| compound | space group | system | theory | remark | result | experiment |
|---|---|---|---|---|---|---|
| PdCuAuIn | Pmmm | at 4.5 GPa | DFT (r2SCAN) | - | a 3.821 angstrom; unit cell dimension b 3.949 angstrom; c-axis lattice parameter 4.136 angstrom; theoretical density 12.82 g/cm³; mean nearest-neighbor separation 2.747 angstrom; minimum first-shell distance around Pd 2.747 angstrom | - |
| CSe2 | P42/mnm | at 4.5 GPa | B3LYP | - | calculated bandgap energy 2.34 eV | - |
| VCo6Ge | P4/mmm, #123 | -1.5% biaxial strain parallel to (001), zero out-of-plane strain | DFT (r2SCAN) | doubtful | electronic DOS in a window of about ±0.2 eV centered on the Fermi energy 0.866 states/eV per atom; spin polarization near the Fermi level -44.92 %; largest single-site spin moment (m_max) 1.765 μB | - |
| Sc3As2Se | P-3m1 | - | DFT (r2SCAN) | - | electronic DOS in a window of about ±0.2 eV centered on the Fermi energy 0.283 states/eV per atom | - |
| NpCo2Ge2 | I4/mmm | - | DFT (PBEsol) | - | electronic DOS in a window of about ±0.2 eV centered on the Fermi energy 1.908 states/eV per atom; spin polarization near the Fermi level 71.40 %; largest single-site spin moment (m_max) 3.374 μB | - |
| Hg4S3Se | P3m1, #156 | - | WC | doubtful: it includes the strain energy of another functional's geometry | heat of formation -0.20 eV atom⁻¹ | - |
| In5SbS9 | P31m, #157 | - | HSE03 | - | calculated minimum vertical band gap 2.130 eV | - |
| Y2Pt3Pd3 | Pmmm, #47 | at the lattice parameters of Sc2Pt3Pd3 | LAK | - | electronic DOS in a window of about ±0.2 eV centered on the Fermi energy 0.567 states/eV per atom | - |
| CrAs2Se6 | R3, #146 | +2.4% (0001) biaxial strain | hybrid DFT (HSE06) | - | largest single-site spin moment (m_max) 3.009 μB | - |
| Pd2CoNiGe2 | P-4m2, #115 | - | MACE-MPA-0 (machine-learned potential) | - | elastic stiffness c44 39.13 GPa; ν_VRH 0.385 | - |
| CoTeI | P21/m | - | rev-vdW-DF2 | - | lowest ω_opt(Γ) (< 0 if imaginary) 86.78 1/cm | - |
| AgAuSn | F-43m | - | DFT (r2SCAN) | - | electronic DOS in a window of about ±0.2 eV centered on the Fermi energy 0.361 states/eV per atom; mean Fermi speed 11.43 10⁵ m/s | - |
| KYHfTiO6 | F-43m, #216 | at 8 gigapascals | hybrid DFT (HSE06) | - | a 7.832 angstrom; theoretical density 6.227 g/cm³; mean nearest-neighbor separation 2.087 angstrom; minimum first-shell distance around O 1.902 angstrom; longest O–neighbour distance in the first coordination sphere 2.014 angstrom; (V − V0)/V0 -3.765 % | - |
| Tl2LiMnH6 | P-3m1 | at 2 GPa | DFT (PBEsol) | - | average volume per atom 10.7 Å³/atom | - |
| Mg3ZnIn2P2N8 | P1, #1 | - | AM05 | - | conduction-band effective mass 0.29 m_0 | - |
| SrAgAl3Ga3 | P4mm, #99 | -0.5% (100) biaxial strain | hybrid DFT (HSE06) | - | average volume per atom 20.5 Å³/atom | - |
| CaNbNO2 | I4/mcm, #140 | - | PET-OMat-S (machine-learned potential) | without LO-TO splitting | highest-frequency Γ mode without LO–TO splitting 879 1/cm | - |
| CsNa2P | Pmmn, #59 | - | hybrid DFT (HSE06) | - | heat of formation -0.31 eV atom⁻¹ | - |
| WTaSiGe3 | C2, #5 | - | MS0 | - | electronic DOS in a window of about ±0.2 eV centered on the Fermi energy 0.428 states/eV per atom | - |
| C3H5ClN2O | P2_1/c, #14 | - | r2SCAN+D3(BJ) | - | conduction-band effective mass 2.04 m_0 | - |
| PbHg2ZnSe4 | Pm | - | DFT (r2SCAN) | - | electronic DOS in a window of about ±0.2 eV centered on the Fermi energy 0.061 states/eV per atom | - |
| ruthenium sesquisilicide | P-3m1, #164 | - | hybrid DFT (HSE06) | - | calculated bandgap energy 0.00 eV | Ru2Si3 (orthorhombic, Pbcn): band gap 0.7 eV (resistivity vs temperature) |
| Nb2PtPd3 | Pmm2, #25 | +0.75% (100) biaxial strain | PET-OMAD-S (machine-learned potential) | - | average volume per atom 15.4 Å³/atom | - |
| Bi2Ge2O7 | Fd-3m, #227 | +2.4% strain applied along the [001] axis | DFT (r2SCAN) | - | conduction-band effective mass 0.55 m_0 | - |
| Ba2IrCuAl4 | Amm2, #38 | - | DFT (LDA) | - | electronic DOS in a window of about ±0.2 eV centered on the Fermi energy 0.557 states/eV per atom | - |
| sulfur | P3_221, #154 | at 0.5 gigapascals | rev-vdW-DF2 | - | conduction-band effective mass 0.55 m_0 | - |
| CuPt-ordered In2AsSb | - | at 2 gigapascals | DFT (LDA) | - | electronic DOS in a window of about ±0.2 eV centered on the Fermi energy 0.041 states/eV per atom | - |
| Co6NiTa2V2 | P3m1, #156 | - | DFT (PBEsol) | - | heat of formation -0.11 eV atom⁻¹ | - |
| In2Al4PSb5 | Cm, #8 | - | hybrid DFT (HSE06) | - | calculated bandgap energy 1.03 eV | - |
| TiCo4Ir3 | I4/mmm, #139 | at 9 gigapascals | DFT (r2SCAN) | doubtful | a 4.135 angstrom; c-axis lattice parameter 11.78 angstrom; theoretical density 14.19 g/cm³; mean nearest-neighbor separation 2.531 angstrom; mean distance between the iridium site and the 8 closest atoms 2.538 angstrom | - |
| α-CV2 | - | - | DFT (r2SCAN) | - | a 4.513 angstrom; unit cell dimension b 5.745 angstrom; c-axis lattice parameter 5.009 angstrom; theoretical density 5.825 g/cm³; mean nearest-neighbor separation 2.004 angstrom; minimum first-shell distance around V 2.004 angstrom | a = 4.567, b = 5.744, c = 5.026 Å (diffraction, on the paper's own axes); CV2 (phase not stated): density 5.665 g/cm³ (X-ray) |
| C10H10F6IN2P | C2/m, #12 | - | HSE06+D3(BJ) | - | heat of formation -0.70 eV atom⁻¹ | - |